PBEsol gives In2GaAlS6 (R3, rhombohedral) (R3 order with 25% unlike pairs) a volume per atom of 20 Å3/atom. r2SCAN+D3(BJ) predicts that KCl (Fm-3m) (at 3 GPa) has a volume per atom of 27 Å3/atom. In the lab, KCl (Fm-3m) at ambient pressure shows a volume of 30.94 Å³/atom (diffraction).